Calculated properties

crystal; space group; case; method; remark; result; measured
As6SSe4Te4; -; free-standing 2D crystal, using the Sb6SSe4Te4 cell parameters; r2SCAN meta-GGA; doubtful: a control may not isolate what it is meant to, or may not be quite as described; effective mass of electrons 0.27 m₀; -
cristobalite-type BPO4; I-4; -; PW91; -; mean atomic volume 11 Å3/atom; volume = 10.38 Å³/atom (diffraction)
ordered Sn1.5Ge1.5N4; P-6, no. 174; under biaxial strain of -2% in the (0001) plane; GGA-PBEsol; -; "unit cell dimension a 8.245 Å; unit-cell parameter c 3.261 Å; theoretical density 5.935 g/cm³; nearest-neighbor distance averaged over all atoms 1.888 Å; min. N–1NN distance 1.823 Å; maximum first-shell N–neighbour separation r_max 2.104 Å"; -
CuBa2Tl2O6; Cmce, no. 64; under biaxial strain of -2.4% in the (001) plane; AM05; -; DOS within ~0.4 eV of EF 0.153 states/eV per atom; -
Al3ScO6; Cm, no. 8; -; WC; -; calculated energy band gap 4.1 eV; -
rock-salt LaP; Fm-3m; +2.4% biaxial strain in the (001) plane; PET-OMat-S (machine-learned potential); without LO-TO splitting; top zone-centre optical mode 173 1/cm; -
Sr2HfNbO6; P4/mmm; -; r2SCAN meta-GGA; -; mean atomic volume 14 Å3/atom; -
TaGe; P63/mmc, no. 194; -; revPBE; -; "DOS within ~0.2 eV of EF 0.856 states/eV per atom; Fermi velocity averaged over the Fermi surface 4.024 10⁵ m/s"; -